DFT results

Measurements on O7 Si2 Y2 (C2/m) find a volume of 12.92 Å³/atom (280 K, diffraction). At the a learned potential, at 300 K with vibrations, on a structure that the potential relaxed and DFT didn't level, O7 Si2 Y2 in C2, no. 5 shows a volume at 300 K from a machine-learned potential including vibrational effects of 12.35 Å3/atom.

At the a learned potential, at 300 K with vibrations, on a structure that the potential relaxed and DFT didn't level, Ge16 Hf15 Nb1 in Cm, no. 8 shows a volume at 300 K from a machine-learned potential including vibrational effects of 18.12 Å3/atom.